At the MGGAC level, CrPt4 (P-1) (-2.4% biaxial strain in the (100) plane) shows a density of states within about 0.4 eV of the Fermi level of 1.048 states/eV per atom and a largest spin moment on one atom of 3.138 μB. According to HISS+SOC, tetragonal V₃Ta₂Al (No. 123) (remark: doubtful: the run may have ended in a false, metastable or unconverged electronic or spin state) has a density of states within about 0.2 eV of the Fermi level of 0.598 states/eV per atom. At the PET-OMat-S (machine-learned potential) level, orthorhombic Pd₂PtCu₅ (No. 65) shows a bulk modulus of 159 GPa. At the PET-OMat-S (machine-learned potential) level, triclinic Al₄BiAs₂ (No. 1) shows a bulk modulus of 49 GPa. According to rMGGAC, Fe2WCSn (P4/mmm) has a density of states within about 0.2 eV of the Fermi level of 0.535 states/eV per atom, a spin polarisation near the Fermi level of -78.12 % and a largest spin moment on one atom of 2.353 μB. At the HLE16 level, Ga4AlAsSb4 (Imm2) shows a computed band gap of 0.26 eV. At the TM level, orthorhombic BaCo₂Si (No. 59) shows a magnetic moment of 0.72 μB/atom. At the DFT (LDA) level, zinc-blende SiGe (-3.6% [001] uniaxial strain) shows a computed band gap of 0.00 eV. When Si0.5Ge0.5 (alloy, amorphous) is measured, the optical gap is 1.45 eV (film, hydrogenated a-Si,Ge:H, about 50 at.% Ge, glow discharge, Tauc plot). At the DFT-r2SCAN level, rhombohedral elemental bismuth (No. 166) (+0.75% [112̄0] uniaxial strain) shows a volume of 36.7 Å³/atom. Experiment gives unstrained Bi (R-3m) a volume of 35.38 Å³/atom (diffraction). According to DFT-r2SCAN, NiAs-type scandium monotelluride (-0.5% (101̄0) biaxial strain) has a density of states within about 0.2 eV of the Fermi level of 0.774 states/eV per atom, an energy relative to the unstrained cell of 0.572 meV/atom and a mean in-plane stress, positive in tension of -0.595 GPa. According to rVV10, orthorhombic C₆H₄BrN₃ (No. 43) has a hole mass (harmonic mean over directions) of 2.939 m_e. At the HSE06+D3 level, trigonal HfPt₂S₂Se₄ (No. 156) (at 1 gigapascals) shows a computed band gap of 0.49 eV. At the DFT (LDA) level, hexagonal Mo₄GaGeC₂ (No. 187) shows a density of states within about 0.2 eV of the Fermi level of 0.531 states/eV per atom. According to DFT-HSE06, orthorhombic La₂Ag₃Al (No. 69) (+2.25% [001]/[010] shear strain) has a density of states within about 0.4 eV of the Fermi level of 0.652 states/eV per atom. According to DFT-r2SCAN, monoclinic Ga₂BiO₅ (No. 15) has a formation energy of -1.59 eV/atom. According to DFT-HSE06, rhombohedral MgSnCl₆ (No. 148) has a bulk modulus of 25 GPa. According to vdW-DF-cx, orthorhombic SbGaNAs (No. 25) (remark: doubtful) has a density of states within about 0.4 eV of the Fermi level of 0.308 states/eV per atom. According to BEEF-vdW, Y3Cu3AlIn2 (Amm2) (Amm2 order with 33% unlike pairs) (remark: doubtful: it includes the strain energy of another functional's geometry) has an energy relative to the Amm2 order with 67% unlike pairs of 3.007 meV/atom. According to DFT-HSE06, Na2VS2F (C2/m) has a volume of 16.5 Å³/atom. According to MACE-MPA-0+D3(BJ) (machine-learned potential), C6H12Bi2O8 (P-1) (remark: doubtful: it relaxed to a cell whose proportions differ from the given one's by over 8%) has a lowest optical phonon at the zone centre (negative if imaginary) of 23.68 cm⁻¹. At the MACE-MPA-0 (machine-learned potential) level, orthorhombic TiWCo₅RhAl₄ (No. 47) shows a volume of 12.7 Å³/atom. At the DFT-HSE06 level, trigonal Sn₆Pb₅Si₅ (No. 156) shows a density of states within about 0.4 eV of the Fermi level of 0.167 states/eV per atom. At the SevenNet-l3i5 (machine-learned potential) level, orthorhombic Ti₃Ir₂NiAl₂Si (No. 38) shows a shear modulus (Hill average) of 53.45 GPa, a Young's modulus (Hill average) of 146.4 GPa, a Poisson's ratio (Hill average) of 0.369, a longitudinal speed of sound in a polycrystal of 5.473 km/s, a transverse speed of sound in a polycrystal of 2.491 km/s and an elastic Debye temperature of 344.2 K. According to N12-SX, ZrSn2Se6 (P-3m1) has a computed smallest direct gap of 1.607 eV.